Computed values

| crystal | space group | system | expt. | theory | calculated direct gap Eg,dir [eV] |
|---|---|---|---|---|---|
| lanthanum zirconium oxide pyrochlore | - | - | - | HSE06@PBE | 5.710 |
| β-gallium(II) selenide | P63/mmc | - | smallest direct gap = 1.97 eV (powder, diffuse reflectance) | GW (G₀W₀@PBE) | 1.979 |
| rhombohedral Cd2PF | R-3m | at p = 10 GPa | - | DFT-r2SCAN | 1.020 |
| monoclinic SnGe3O8 | C2/m | same cell size and shape as SnSi3O8 | - | PBE0@PBE | 6.268 |
| Li2TaNbO6 | Pmm2 | - | - | PBE0@PBE | 4.650 |
| B2PN | - | 2D sheet, +1.6% uniaxial strain along the shortest lattice vector, other dimensions fixed | - | DFT-HSE06 | 3.042 |
| rhombohedral Pb2SSe | R-3m | +1.5% (0001) biaxial strain, out-of-plane dimension fixed | unstrained PbS0.5Se0.5 (alloy, Fm-3m): band gap = 0.33 eV (300 K) | PW91 | 0.538 |
| indium(III) arsenide | - | (001) biaxial strain, ε = -0.8% | unstrained InAs (sphalerite, F-43m): band gap = 0.36 eV (at Γ) | PBE0 | 0.504 |